Computed values

## NaZn2AlSe3S in Cm, no. 8
GGA-PBEsol results
mean atomic volume: 23.3 Å3/atom

## YTeI in P4/nmm, no. 129
vdW-DF2 results
mean atomic volume: 35.2 Å3/atom

## ZrSe in P4/nmm
HISS results
mean atomic volume: 20.4 Å3/atom

## TiVSi2C4 in Pm, no. 6
AM05 results
mean atomic volume: 11.3 Å3/atom

## c-BP
BLYP results
mean atomic volume: 12.2 Å3/atom
experiment: volume 11.68 Å³/atom (diffraction)

## WSTe in F-43m
HSE06 results
mean atomic volume: 22.3 Å3/atom

## Ga4NP2Bi in Pmm2
GGA-PBEsol results
mean atomic volume: 20.0 Å3/atom

## ordered Ga0.4Al0.6As in Cm, no. 8, [100] axis strained uniaxially by -1.6%
GGA-PBEsol results
mean atomic volume: 22.6 Å3/atom

## GaAl2N3 in P-3m1, at 4 GPa
MS-PBEl results
mean atomic volume: 8.6 Å3/atom

## Ba4C3F in Pm-3m, no. 221
GGA-PBEsol results
mean atomic volume: 23.1 Å3/atom

## Ta-Fe compound Ta5Fe in P4/mmm, no. 123, (100) biaxial strain, ε = +1.2%
r²SCAN results
mean atomic volume: 17.0 Å3/atom

## Y2ScSi6 (yttrium scandium silicide) in P6/mmm, no. 191
optB88-vdW results
mean atomic volume: 18.5 Å3/atom

## Cu-Sn compound Cu5Sn in C2, no. 5
r²SCAN results
mean atomic volume: 13.1 Å3/atom

## YMgPt2Sb2 (yttrium magnesium platinum antimonide) in P-4m2, no. 115
LDA results
mean atomic volume: 21.5 Å3/atom

## Be3MgSeTe3 in R3m, no. 160
GGA-PBEsol results
mean atomic volume: 23.1 Å3/atom

## BaLaNb2O6 (barium lanthanum niobium oxide) in P4/mmm, no. 123
HSE06 results
mean atomic volume: 13.4 Å3/atom